Simulation summary

Crystal; Space group; Case; Theory; Remark; Result; observed
H3ILiN; P2_1; -; OFR2; doubtful; directionally averaged hole effective mass (harmonic mean) 1.168 m_0; -
ordered Mg0.8Zn0.2Te; R-3m; -; vdW-DF-C09; -; D(E) averaged from about 0.2 eV below to about 0.2 eV above EF 0.165 states/eV per atom; -
Ca2O8Ta3; C2/m; -; DFT-PBEsol; -; D(E) averaged from about 0.4 eV below to about 0.4 eV above EF 0.262 states/eV per atom; -
NiAs-type PtSn; P63/mmc; -; MS-PBEl; -; calculated VBM–CBM gap 0.00 eV; band gap = 0 eV (B8_1, a metal, no gap)
C18H10Br2N2O4; P2_1/c; at a pressure of 2 GPa; vdW-DF-cx; -; average volume per atom 9.9 Å³ per atom; C18H10Br2N2O4 (P21/c) at ambient pressure: volume = 11.16 Å³/atom (300 K, diffraction)
ClGeH3; Cmc2_1; -; rVV10; -; calculated Eg (direct) 4.339 eV; -
Ga2O5Ti; Cmcm; -; DFT-HSE06; -; calculated VBM–CBM gap 4.60 eV; -
PdWZr6; I4/mmm; -; AM05; -; average volume per atom 20.1 Å³ per atom; -
C4H14I2CoN2O6; P21/c; -; DFT-r2SCAN; without LO-TO splitting; highest-frequency Γ mode without LO–TO splitting 3623 1/cm; -
Ta3SnO8; P2; on the lattice of V3SnO8; DFT-PBEsol; -; "reflectivity at 589 nm 31.08 %; index of refraction at 589 nm 2.063; imaginary refractive index (589 nm) 1.610; index of refraction at 193 nm 2.350; imaginary refractive index (193 nm) 1.160"; -
Bi3Cd4Cs; P4/mmm; +1.2% [110] uniaxial strain; DFT-r2SCAN; -; "lattice parameter along the a axis 4.861 Å; lattice parameter c 11.65 Å; theoretical density 7.297 g/cm3; average nearest-neighbor distance 3.120 Å; d_min(Cd–first shell) 2.967 Å; longest Cd–neighbour distance in the first coordination sphere 3.847 Å"; -
Mg6RuS6O2; I4/mmm; -; DFT-PBEsol; -; largest local magnetic moment (spin contribution) 1.054 μ_B; -